First-principles data

* face-centered cubic Ag: revTPSS elastic tensor component C33 151 GPa, elastic tensor component C44 60.8 GPa, elastic tensor component C66 60.8 GPa [expt.: C44 46.1 GPa (A1, single crystal, 298 K, adiabatic)]
* rock-salt SmS [Fm-3m], 4f electrons in the valence: PBE0 elastic tensor component C33 122 GPa, elastic tensor component C44 27.0 GPa, elastic tensor component C66 27.0 GPa [expt.: C44 25.5 GPa]
* HoMnO₃ [P6₃cm, hexagonal]: rev-vdW-DF2 elastic tensor component C33 330 GPa, elastic tensor component C44 93.6 GPa, elastic tensor component C66 56.3 GPa
* rhombohedral Bi: PBE+D3 elastic tensor component C33 44.3 GPa, elastic tensor component C44 19.4 GPa, elastic tensor component C66 28.6 GPa [expt.: C33 38.1 GPa (single crystal, 300 K), C44 13.5 GPa (4.2 K, ultrasonic pulse echo), C66 17.65 GPa (trigonal, single crystal)]
* Tl [P63/mmc]: PBE elastic tensor component C33 45.8 GPa, elastic tensor component C44 7.7 GPa, elastic tensor component C66 3.8 GPa [expt.: C33 54.9 GPa (hexagonal, single crystal, 298 K), C44 7.3 GPa (hcp, 300 K), C66 2.7 GPa (hcp, 300 K)]
* rock-salt TmTe [Fm-3m], 4f electrons in the valence: LDA+U elastic tensor component C33 121 GPa, elastic tensor component C44 21.0 GPa, elastic tensor component C66 21.0 GPa [expt.: C44 18.6 GPa]
* Fe2P [P-62m]: rev-vdW-DF2 elastic tensor component C33 299 GPa, elastic tensor component C44 106 GPa, elastic tensor component C66 95.2 GPa
* antifluorite Mg₂Pb: r2SCAN elastic tensor component C33 81.1 GPa, elastic tensor component C44 36.9 GPa, elastic tensor component C66 36.9 GPa [expt.: C44 30.9 GPa]